crystal, symmetry, system, theory, remark, result, observed
cubic sodium tetrathioantimonate, -, -, r²SCAN+D4, -, formation energy per atom -0.98 eV atom⁻¹, -
monoclinic ScYLi₂SeS₃, #6, -, PBEsol, -, volume per atom 19.1 Å3/atom, -
trigonal VBaSbO₆, #149, -, PBEsol, doubtful: two programs disagree under PBEsol, lowest Γ-point phonon frequency excluding acoustic modes (imaginary reported as negative) 10.18 1/cm, -
tetragonal dilithium peroxide, #136, "uniaxially strained by +1.6% along [100], zero transverse strain", BLYP, -, lowest Γ-point phonon frequency excluding acoustic modes (imaginary reported as negative) 142.8 1/cm, -
Hf3Te2, I4/mmm, "+1.5% biaxial strain in the (001) plane, other dimensions held", r²SCAN-L, -, electronic density of states near the Fermi level (within about 0.2 eV) 0.509 states/eV per atom, -
tetragonal PbSi₆C₇, #119, -, GFN1-xTB (tight binding), -, volume per atom 12.0 Å3/atom, -
In4AlAs4Sb, R3m, -, PBEsol, -, volume per atom 28.3 Å3/atom, -
tetragonal AlNiTa₄, #97, -, PBEsol, -, electronic density of states near the Fermi level (within about 0.2 eV) 0.954 states/eV per atom; Hill-averaged shear modulus GH 54.80 GPa; Hill Young's modulus EH 151.0 GPa; elastic constant C11 290.8 GPa; elastic constant C12 175.5 GPa; elastic constant C13 157.5 GPa, -
hexagonal AgNaTe, #194, -, HSEsol, -, calculated bandgap 1.06 eV, -
trigonal Zr₃SeTe₅, #156, "(0001) in-plane biaxial strain of +1.6%, no out-of-plane cell relaxation", rVV10, -, calculated bandgap 0.00 eV, -
orthorhombic InSc₅N₆, #47, -, PBEsol, without LO-TO splitting, top zone-centre optical mode 630 1/cm, -
cubic Al₄TaSc, #216, -, PBEsol, without LO-TO splitting, top zone-centre optical mode 531 1/cm, -
tetragonal ZnFeY₂C, #123, uniaxial [110] strain of +1.2%, r2SCAN, -, calculated bandgap 0.00 eV, -
MgZnTe2, R3m, +1.5% biaxial strain in the (0001) plane, PET-OMat-S (machine-learned potential), -, volume per atom 32.7 Å3/atom, -
TaNb2AlB8, P6/mmm, -, r2SCAN, -, electronic density of states near the Fermi level (within about 0.4 eV) 0.233 states/eV per atom, -
orthorhombic CdBeSe₂, #26, -, HSE06, -, calculated bandgap 2.50 eV, -
tetragonal LiCsSe, #129, -, PBEsol, -, formation energy per atom -1.21 eV atom⁻¹, -
cubic Zn₂NiHf, #216, constrained to the HfPdZn₂ lattice, PBEsol+DMFT, -, largest long-lived d-shell local moment in the paramagnetic state 0.091 μ_B; largest instantaneous d-shell magnetic moment 1.006 μ_B; QP mass enhancement 1.161, -
monoclinic ordered Mg₀.₅Zn₀.₅BeSeS, #3, -, PBEsol, -, mean electronic dielectric constant ε∞ 5.710; directionally averaged long-wavelength refractive index 2.389, -
monoclinic CdZn₂Ir₃Sr₆, #8, -, MACE-MPA-0 (machine-learned potential), -, Hill-averaged shear modulus GH 10.94 GPa; Hill Young's modulus EH 28.39 GPa; highest phonon frequency at q = 0 for the cell used in the calculation 203.9 1/cm; energy relative to the composition-weighted average of Sr₂IrZn and Sr₂IrCd in their R3m forms 0.107 meV atom⁻¹; ν (Hill average) 0.297; polycrystalline longitudinal sound velocity 2.634 km/s, -
PtNi5, P-6m2, -0.75% biaxial strain in the (0001) plane, MS-B86bl, -, volume per atom 11.6 Å3/atom, -
tetragonal SnPtRuSc, #119, -, PBEsol, -, lowest Γ-point phonon frequency excluding acoustic modes (imaginary reported as negative) 121.0 1/cm; basal-plane ρe-ph at 300 K 37.09 μΩ-cm; phonon-limited resistivity along the c axis at 300 K 4.515 μΩ-cm; λep 0.205; electronic mean free path at T = 300 K 18.19 nm, -
cubic ZnNi₄Zr, #216, -, r2SCAN, -, unit cell dimension a 6.711 Å; mass density 8.600 g/cm3; mean nearest-neighbour distance 2.497 Å, "a = 6.792 Å (powder, X-ray diffraction)"
monoclinic CdMnCl₂, #12, -, HSE06, doubtful: it relaxed to a cell whose proportions differ from the given one's by over 8%, net spin moment 0.00 μB/atom, -